Task: estimate the mBEEF result for VPt₂S₆ in R3̄ (spins alternating (10-11) planes) (remark: doubtful: it includes the strain energy of another functional's geometry).
Answer: energy difference E − E_FM (reference initialized as FM) -132.6 meV per V atom

Task: estimate the DFT (PBEsol) result for TaNbInC in P3̄m1.
Answer: mean atomic volume 15.4 Å3/atom

Q: What does DFT (r2SCAN) give for BeGa2SiN4 in I-42m?
A: The directional harmonic mean hole mass ⟨1/m_h*⟩⁻¹ is 0.560 mₑ, the G_VRH is 139.1 GPa, the polycrystalline Young's modulus (Hill) is 342.7 GPa, the c11 is 326.2 GPa and the c12 is 145.6 GPa.

Task: estimate the DFT (PBEsol) result for GeSi₂O₆ in C222 (+1.6% biaxial strain in the (001) plane).
Answer: computed minimum vertical band gap 4.457 eV

Q: What does MACE-MPA-0 (machine-learned potential) give for MgZn₂O₃ in P3̄m1 (+0.8% biaxial strain in the (0001) plane)?
A: The mean atomic volume is 10.1 Å3/atom.

Task: estimate the SOGGA result for CdHg₄SeTe₄ in Imm2.
Answer: computed energy band gap 0.00 eV

Task: estimate the DFT (PBEsol) result for Mg₂HgZnTe₄ in Pm.
Answer: average electron effective mass 0.07 mₑ

Q: What does DFT (PBEsol) give for MoFe₂B₄ in Immm?
A: The mean atomic volume is 8.1 Å3/atom.
When it is measured, the volume is 8.47 Å³/atom (diffraction).

Q: What does MACE-MPA-0 (machine-learned potential) give for PuIn₃ in Pm3̄m (remark: not the ground state)?
A: The longitudinal wave velocity of the polycrystalline aggregate is 3.187 km s⁻¹, the speed of sound (shear waves, polycrystal) is 1.906 km s⁻¹ and the Debye temperature derived from elastic moduli is 213.7 K.

Task: estimate the DFT (r2SCAN) result for V₂PdAg in P4/mmm.
Answer: crystallographic density D_x 9.086 g/cm³, average nearest-neighbour interatomic distance 2.661 Å, length of lattice vector a 3.763 Å, cell length c 4.080 Å and average distance from the Ag site to its 12 nearest neighbors 2.737 Å

Q: What does DFT (PBEsol) give for Ca₂Zn₄AlGa₃ in C222?
A: The bulk modulus B is 66 GPa.

Task: estimate the hybrid DFT (HSE06) result for Ni10HgAu in C2/m (+2.25% shear strain between [010] and [100]) (remark: doubtful: the cells may be in different spin or electronic states, so their differences needn't come from the stated change).
Answer: electronic density of states near the Fermi level (within about 0.4 eV) 0.296 states/eV per atom, spin polarization near E_F -23.89 %, largest atomic spin magnetic moment 1.079 μ_B, elastic strain energy -1.048 meV/atom and shearing stress (τ) 1.292 GPa

Task: estimate the DFT (LDA) result for Na₂TeF₆ in P312.
Answer: mean atomic volume 13.9 Å3/atom

Task: estimate the MACE-MPA-0 (machine-learned potential) result for LuTiZr₆ in P6̄m2.
Answer: bulk modulus B 86 GPa

Task: estimate the DFT (PBEsol) result for SrB₂S₄ in R3̄ (+2% biaxial strain in the (0001) plane).
Answer: mean atomic volume 22.2 Å3/atom
In experiments on unstrained SrB2S4 (R-3), the volume is 21.93 Å³/atom (diffraction).

Task: estimate the hybrid DFT (HSE06) result for Ba₄Al₆O₁₂Te in I4̄3m (remark: doubtful).
Answer: directional harmonic mean hole mass ⟨1/m_h*⟩⁻¹ 2.257 mₑ

Q: What does SevenNet-l3i5 (machine-learned potential) give for Sc₅MnPd₄ in P4/mmm?
A: The c44 is 26.18 GPa, the isotropic Poisson ratio (VRH) is 0.399, the longitudinal wave velocity of the polycrystalline aggregate is 4.596 km s⁻¹, the speed of sound (shear waves, polycrystal) is 1.887 km s⁻¹ and the Debye temperature derived from elastic moduli is 243.2 K.

Task: estimate the DFT (PBEsol) result for Ti₄IrNi₃ in R3̄m (+0.8% biaxial strain in the (0001) plane).
Answer: mean atomic volume 13.6 Å3/atom

Task: estimate the GAM result for SeO₂ in Pmc2₁ (-2% biaxial strain in the (010) plane).
Answer: average electron effective mass 1.94 mₑ

Task: estimate the hybrid DFT (HSE06) result for HfSn₃S₇Se in R3m (-2.4% biaxial strain in the (0001) plane).
Answer: computed energy band gap 1.36 eV

Q: What does BLYP give for Ti₂PtNiSi₂ in R3m (-1.2% uniaxial strain along [11-20])?
A: The computed minimum vertical band gap is 1.173 eV.

Q: What does MACE-MPA-0 (machine-learned potential) give for Cu₉Hg₂Ge in P4/mmm?
A: The c44 is 50.59 GPa, the isotropic Poisson ratio (VRH) is 0.355, the longitudinal wave velocity of the polycrystalline aggregate is 3.947 km s⁻¹, the speed of sound (shear waves, polycrystal) is 1.871 km s⁻¹ and the Debye temperature derived from elastic moduli is 261.1 K.

Q: What does DFT (LDA) give for C₅H₈F₄N₂O in C2/c?
A: The computed energy band gap is 4.03 eV.

Task: estimate the MACE-MPA-0 (machine-learned potential) result for CaMnRhP2 in I-4m2.
Answer: lowest optical phonon frequency at Γ (imaginary shown as negative) 144.1 cm^-1